{"formula": "tetragonal InAlP2", "sg": "P-4m2", "case": "(100) face, 18.0 Å film", "xc": "optB86b-vdW", "IP [eV]": 5.43}
{"formula": "tetragonal BeZnSe2", "sg": "I-42d", "case": "(110) face, 5.8 Å film", "xc": "HSE06@PBE", "IP [eV]": 6.58}
{"formula": "wurtzite CdS", "sg": "P63mc", "case": "(10-10) face, 10.7 Å film", "xc": "revPBE+D3(BJ)", "IP [eV]": 5.78, "expt.": "CdS (P63mc): ionisation energy 7.26 eV (photoemission)"}
{"formula": "monoclinic CuInSeS", "sg": "Cc", "case": "(010) face, 8.0 Å film", "xc": "PBEsol", "IP [eV]": 5.11}
{"formula": "GaInO3", "sg": "R-3", "case": "(0001) surface, 14.1 Å film", "xc": "r²SCAN", "IP [eV]": 6.24}
{"formula": "TlSe-type InTlTe2", "sg": "I4/mcm", "case": "(101) face, 10.8 Å film", "xc": "PBEsol", "remark": "doubtful: the cells may differ in a second way, such as a distortion that only some of them made, so their differences needn't come from the stated change", "IP [eV]": 4.58}
{"formula": "orthorhombic GaAl4As5", "sg": "Imm2", "case": "(100) face, 8.0 Å film", "xc": "HSE06@PBE", "IP [eV]": 5.69}
{"formula": "2H-AlP", "case": "(11-20) face, 3.9 Å film", "xc": "LDA", "IP [eV]": 5.93}
{"formula": "Bi2Se2Te", "case": "sheet", "xc": "WC", "IP [eV]": 6.08}
{"formula": "hexagonal TiS2", "sg": "P63/mmc", "case": "freestanding sheet, 4 layers", "xc": "rev-vdW-DF2", "IP [eV]": 6.43}
{"formula": "theta-Al2O3", "sg": "C2/m", "case": "(001) face, 22.0 Å film", "xc": "PBE", "IP [eV]": 6.55}
{"formula": "cubic MgO", "sg": "Fm-3m", "case": "(110) face, 11.9 Å film", "xc": "PBE+D3", "IP [eV]": 4.35, "expt.": "MgO (Fm-3m): ionisation energy 6.7 eV (MIES)"}